DFT results

HSE06 run on SeTe3Zn4 (I-42m) finished: theoretical direct band gap = 2.087 eV, reciprocal of the direction-averaged inverse hole effective mass = 0.247 m0
HSE06 run on Cd4MgS5 (R3m) finished: theoretical direct band gap = 2.354 eV
PBEsol+D3(BJ) run on NaCl-type cadmium sulfide, +1% strain along [111], no Poisson relaxation (remark: doubtful: the gap is so narrow that the bands may be crossed or inverted) finished: theoretical direct band gap = 2.007 eV [expt.: unstrained CdS (wurtzite, P63mc): band gap 2.42 eV (at Γ)]
LDA run on Ca2F2Na2SeTe (P4mm) finished: theoretical direct band gap = 1.882 eV
HSE06 run on zinc metagermanate ilmenite, biaxial ε_∥ = -1.2%, (0001) plane finished: theoretical direct band gap = 4.763 eV
DD-r2SCANH run on Br4CsInRb2 (P2/m) finished: theoretical direct band gap = 5.526 eV
r2SCANh run on double perovskite Ba2CdO6W finished: theoretical direct band gap = 4.519 eV
r2SCAN0 run on Al3InP2Sb2 (R3m) finished: theoretical direct band gap = 2.098 eV
WC run on chalcopyrite MgSiAs2 (I-42d) finished: theoretical direct band gap = 1.116 eV [expt.: optical gap 1.83 eV (at an unstated temperature)]
HSE06 run on AlIn6Sb7 (I-4m2) finished: theoretical direct band gap = 0.527 eV
HSE06 run on Al2CaTe4 (I422) finished: theoretical direct band gap = 2.180 eV
PBEsol run on CsBrF6 (R-3m), +2.25% biaxial strain in the (11-20) plane, other dimensions held finished: theoretical direct band gap = 4.011 eV